Calculated properties

With LDA, we obtain for AlGaIn₂Se₆ (P6̄m2) a volume of 23.9 Å³ per atom.
Calculations on ZrNbN2 (P-6m2) (+3% uniaxial strain along [11-20]) with GGA-PBE yield a volume of 11.6 Å³ per atom.
With optB88-vdW, we obtain for rock-salt ScN (Fm3̄m) (uniaxial strain ∥ [001]: +0.5%) a volume of 11.4 Å³ per atom. Experimentally, unstrained ScN (Fm-3m) has a volume of 10.94 Å³/atom (diffraction).
Calculations on rock-salt NaBr with PET-MAD-S 1.6 (machine-learned potential) yield a volume of 26.3 Å³ per atom. When it is measured, the volume is 26.65 Å³/atom (305 K, diffraction).